Simulation summary

At the PBE+D3(BJ) level, a free-standing 2D crystal of rhombohedral BiI3 (1 monolayer) shows an ionization energy of 6.46 eV. In experiments on BiI3 (R-3), the ionisation energy is 6 eV (film, ultraviolet photoelectron spectroscopy).

At the DFT-PBEsol level, Mg2SnZn9O12 [P31m] shows a mass per unit volume of 5.317 g/cc, a nearest-neighbor distance averaged over all atoms of 1.986 angstrom, a unit cell dimension a of 5.676 angstrom, a c-axis lattice parameter of 10.61 angstrom, a mean Mg–neighbor distance (4 nearest neighbors) of 1.986 angstrom and a mean Sn–neighbor distance (4 nearest neighbors) of 2.226 angstrom.

According to DFT-PBE, GaAlO3(10-11) surface [R-3, No. 148] (film thickness 8.1 Å) has a surface energy γ of 1.58 J/m^2.

At the DFT-PBEsol level, WCr2Si6(0 0 1) surface [C222, No. 21] (film thickness 6.4 Å) (remark: doubtful) shows a nearest-neighbor distance averaged over all atoms of 2.457 angstrom, a slab thickness between the outermost nuclei of 4.473 angstrom and a closest atom–atom distance of 2.346 angstrom.

According to DFT (LDA), a sheet of TlF-I [P4/nmm] (1 layer) has an ionization energy of 6.05 eV.

At the rev-vdW-DF2 level, Ga2Al3Sb5 [Imm2, No. 44] shows an enthalpy of formation of -0.18 eV per atom.

According to DFT-PBE, a substitutional S impurity at the O site in LaZnSbO [P4/nmm, No. 129] (1/8 substitution) has a unit cell dimension a of 4.306 angstrom, a c-axis lattice parameter of 9.652 angstrom, a mean distance between the dopant and its 4 nearest neighbours of 2.682 angstrom and a lattice volume change on a per-atom basis of 2.906 %.

According to DFT-PBE, a neutral Si-on-Sn antisite in Si2GeSn [P3m1] (36-atom cell, from the pure elements) has a formation enthalpy of -0.33 eV.